Calculated properties

DFT-HSE06 run on Ti4Mg2O9 (P-3c1, #165) finished: calculated minimum vertical gap between the valence and conduction bands = 0.91 eV
DFT-HSE06 run on PuCd2AgO6 (R3, #146) finished: calculated minimum vertical gap between the valence and conduction bands = 1.91 eV
DFT-HSE06 run on RhZnCa2O6 (P21/c, #14) finished: calculated minimum vertical gap between the valence and conduction bands = 1.35 eV
r²SCAN+rVV10 run on C10H18O2 (C2, #5) finished: calculated minimum vertical gap between the valence and conduction bands = 5.02 eV
DFT-HSE06 run on Bi2CoPtO8 (Cmmm) finished: calculated minimum vertical gap between the valence and conduction bands = 0.48 eV
DFT-HSE06 run on Sr2CuWO6 (strontium copper tungstate) (I4/m, #87) finished: calculated minimum vertical gap between the valence and conduction bands = 3.74 eV, bandgap calculated with spin–orbit coupling (SOC) = 3.67 eV
DFT-HSE06 run on Ga2O3 (gallium(III) oxide) (R-3, #148) finished: calculated minimum vertical gap between the valence and conduction bands = 4.85 eV, bandgap calculated with spin–orbit coupling (SOC) = 4.61 eV; vs expt.: Ga2O3 (β, C2/m): smallest direct gap = 4.9 eV (ARPES); Ga2O3 (γ, defect spinel): band gap = 5.0 eV
DFT-HSE06 run on BiTlSeS (R3m, #160) finished: calculated minimum vertical gap between the valence and conduction bands = 0.67 eV, bandgap calculated with spin–orbit coupling (SOC) = 0.09 eV, calculated minimum vertical band gap in the presence of SOC = 0.09 eV; vs expt.: BiTlSeS (trigonal layered, hexagonal setting, S/Se disordered, R-3m): band gap = 0.03 eV (2 K, infrared magneto-transmission)
DFT-HSE06 run on Zn2HfF8 (C2/m) finished: calculated minimum vertical gap between the valence and conduction bands = 7.55 eV, bandgap calculated with spin–orbit coupling (SOC) = 7.20 eV, calculated minimum vertical band gap in the presence of SOC = 7.54 eV
DFT-HSE06 run on SnCa2Cs3Cl9 (P-3m1, #164) finished: calculated minimum vertical gap between the valence and conduction bands = 4.85 eV, bandgap calculated with spin–orbit coupling (SOC) = 4.52 eV, calculated minimum vertical band gap in the presence of SOC = 4.70 eV
DFT-HSE06 run on Tl3NpPu2Te6 (C2/m) finished: calculated minimum vertical gap between the valence and conduction bands = 1.39 eV
DFT-HSE06 run on ThPbLi2Se4 (P2/m, #10) finished: calculated minimum vertical gap between the valence and conduction bands = 2.05 eV, bandgap calculated with spin–orbit coupling (SOC) = 1.71 eV, calculated minimum vertical band gap in the presence of SOC = 2.02 eV
DFT-HSE06 run on NpNiAc2O8 (P-1, #2) finished: calculated minimum vertical gap between the valence and conduction bands = 2.55 eV, bandgap calculated with spin–orbit coupling (SOC) = 2.36 eV
DFT-HSE06 run on Na2Ti4O9 (sodium tetratitanate) (C2/m, #12) finished: calculated minimum vertical gap between the valence and conduction bands = 4.80 eV, bandgap calculated with spin–orbit coupling (SOC) = 4.79 eV
DFT-r2SCAN run on Cs2ZnOsC6N6 (Fm-3m, #225) finished: calculated minimum vertical gap between the valence and conduction bands = 4.83 eV, bandgap calculated with spin–orbit coupling (SOC) = 4.49 eV
DFT-HSE06 run on CdNa4H6 (Cc, #9) finished: calculated minimum vertical gap between the valence and conduction bands = 5.28 eV, bandgap calculated with spin–orbit coupling (SOC) = 5.12 eV